Crystal  Space group  System  Theory  Result  expt.
In2AlP2As  Cm  -  PBEsol  formation energy -0.31 eV/atom  -
MoW3S3Se5  P3m1  -  r2SCAN+D3(BJ)  density 8.073 g/cm³; mean distance to the nearest neighbour 2.479 Å; lattice constant a 3.250 Å; lattice constant c 25.60 Å; mean distance from the Mo site to its 6 nearest neighbours 2.420 Å  -
FeGa₃  No. 136  +1.5% [100] uniaxial strain  MACE-MPA-0+D3(BJ) (machine-learned potential)  volume 15.3 Å³/atom  unstrained FeGa3 (P42/mnm): volume 16.07 Å³/atom (diffraction)
Sb₄TeSe₃Cl₄  No. 156  (0001) biaxial strain, ε = -1.6%  LDA  theoretical smallest direct gap 0.715 eV  -